Calculations on CaMgOS (R3m) with PBE yield a volume of 16.2 Å³ per atom.
With r2SCAN, we obtain for NbSn$_{2}$O$_{6}$ (P$\bar{3}$m1) (at the lattice parameters of NbTi$_{2}$O$_{6}$) a density of states within about 0.2 eV of the Fermi level of 0.413 states/eV per atom.
Calculations on Nb$_{4}$AlC$_{3}$ (P6$_{3}$/mmc) (applied [1$\bar{1}$00]–[11$\bar{2}$0] shear of +1.2%) with PBE yield a calculated band gap of 0.00 eV. In experiments on unstrained Nb4AlC3 (Ti4AlN3 type, P63/mmc), the band gap is 0 eV (metallic, no gap).
With SevenNet-l3i5 (machine-learned potential), we obtain for CsRbFCl (P4mm) a bulk modulus of 12 GPa.
Calculations on Al3B5C (Amm2) (+1.5% biaxial strain in the (001) plane) with LDA yield a density of states within about 0.2 eV of the Fermi level of 0.178 states/eV per atom.
With PBEsol, we obtain for Mn$_{5}$Co$_{4}$Pt (P4/mmm) a density of 9.939 g/cm³, a mean distance to the nearest neighbour of 2.465 Å, a lattice constant a of 2.852 Å, a lattice constant c of 14.49 Å and a mean distance from the Pt site to its 8 nearest neighbours of 2.634 Å.
Calculations on MnLaYO$_{4}$ (I4mm) (at the lattice parameters of MgLaYO$_{4}$) with LDA yield a density of states within about 0.2 eV of the Fermi level of 0.337 states/eV per atom, a spin polarisation near the Fermi level of -38.09 % and a largest spin moment on one atom of 3.797 μB.
Calculations on HfGe$_{3}$O$_{8}$ (C2/m) with PBEsol yield a hole mass (harmonic mean over directions) of 1.489 m_e.
Calculations on Y2HfTiO7 (Cm) with PBEsol yield a calculated smallest direct gap of 4.331 eV.
With LDA, we obtain for cassiterite (SnO$_{2}$) (+1.5% uniaxial strain parallel to [001]) (remark: without LO-TO splitting) a highest zone-center phonon of 743 cm⁻¹. Experiment gives unstrained SnO2 (rutile, P42/mnm) a highest zone-centre phonon of 776 cm⁻¹ (single crystal, B2g, Raman).
With PBE, we obtain for delta-TaN (Fm-3m) a density of 15.03 g/cm³, a mean distance to the nearest neighbour of 2.208 Å, a lattice constant a of 4.417 Å and a mean distance from the Ta site to its 6 nearest neighbours of 2.208 Å. In experiments on TaN (Fm-3m), the density is 15.6 g/cm³ (δ, fcc) and a = 4.336 Å (δ, fcc).
Calculations on SrCaPb$_{2}$O$_{6}$ (I$\bar{4}$2m) with PBEsol yield a volume of 14.4 Å³ per atom.
With rSCAN, we obtain for Sc$_{2}$InGaO$_{6}$ (P$\bar{6}$m2) a calculated band gap of 2.71 eV.
With PBE, we obtain for Hf$_{5}$Al$_{2}$C$_{3}$ (R$\bar{3}$m) (-3.6% uniaxial strain parallel to [11$\bar{2}$0]) a volume of 15.6 Å³ per atom.
With optB86b-vdW, we obtain for In$_{2}$Sn (Fm$\bar{3}$m) a lowest optical phonon at the zone centre (negative if imaginary) of 88.72 cm⁻¹.
Calculations on Fe2NiSi (F-43m) with revTPSS yield a magnetic moment of 1.22 μB per atom. In experiments on it, the saturation moment per atom is 1.025 μB (inverse Heusler, Hg2CuTi type, SQUID magnetometry).
Calculations on W$_{3}$Ag (Cmmm) with PBEsol yield a longest distance from W to its first shell of neighbours of 3.218 Å.
With LDA (VWN), we obtain for Pb2NbSnO6 (P4mm) a density of states within about 0.2 eV of the Fermi level of 0.136 states/eV per atom.
With r2SCAN, we obtain for ordered Sn$_{0.5}$Si$_{2.5}$N$_{4}$ (Pm) a mean distance from the Sn site to its 4 nearest neighbours of 1.966 Å.
Calculations on half-Heusler MgCuBi with PBEsol+SOC yield a bulk modulus of 62 GPa.
Calculations on MgCd$_{2}$ZnTe$_{4}$ (I$\bar{4}$) with PBE (remark: without LO-TO splitting) yield a highest zone-center phonon of 245 cm⁻¹.
With PBEsol, we obtain for In$_{3}$Ga$_{2}$Al$_{3}$P$_{8}$ (Cm) (biaxial ε$_{∥}$ = -0.75%, (001) plane) a hole mass (harmonic mean over directions) of 0.248 m_e, an energy relative to the unstrained cell of 1.279 meV/atom and a mean in-plane stress, positive in tension of -1.197 GPa.
With AM05, we obtain for WC-type WN a volume of 10.1 Å³ per atom. Experiment gives it a volume of 10.23 Å³/atom (diffraction).
With PBE+D3(BJ), we obtain for ordered HfS$_{1.5}$Se$_{0.5}$ (P3m1) an electron effective mass of 0.60 electron masses.
Calculations on ordered Ge$_{0.375}$Si$_{0.625}$ (Cmm2) with r2SCAN yield a volume of 21.0 Å³ per atom.
Calculations on NbRu11 (R32) with PBEsol+SOC yield a density of states within about 0.4 eV of the Fermi level of 0.945 states/eV per atom.
With HSE06, we obtain for InAlPSb (Pmm2) (applied [010]–[100] shear of +4.5%) a calculated smallest direct gap of 0.715 eV.
With PBEsol, we obtain for LaCoO3 (Imma) (no spin) (remark: doubtful) a density of states within about 0.2 eV of the Fermi level of 0.408 states/eV per atom.
Calculations on ordered W$_{0.5}$Mo$_{0.5}$Te$_{2}$ (P$\bar{6}$m2) (biaxial ε$_{∥}$ = +3%, (0001) plane) with rev-vdW-DF2 yield a lattice constant a of 3.656 Å, a lattice constant c of 13.89 Å, a density of 8.160 g/cm³, a mean distance to the nearest neighbour of 2.761 Å, a shortest distance from Mo to its first shell of neighbours of 2.760 Å and a longest distance from Mo to its first shell of neighbours of 2.760 Å.
Calculations on Lu4CoSn8 (Pmm2) (+1% biaxial strain in the (001) plane) with PBEsol yield a volume of 23.4 Å³ per atom.
Calculations on ordered SrTe$_{0.75}$Se$_{0.25}$ (Pm$\bar{3}$m) with PBE yield a volume of 36.4 Å³ per atom.
With LDA, we obtain for SnPtS$_{4}$ (P2/m) a calculated band gap of 0.57 eV.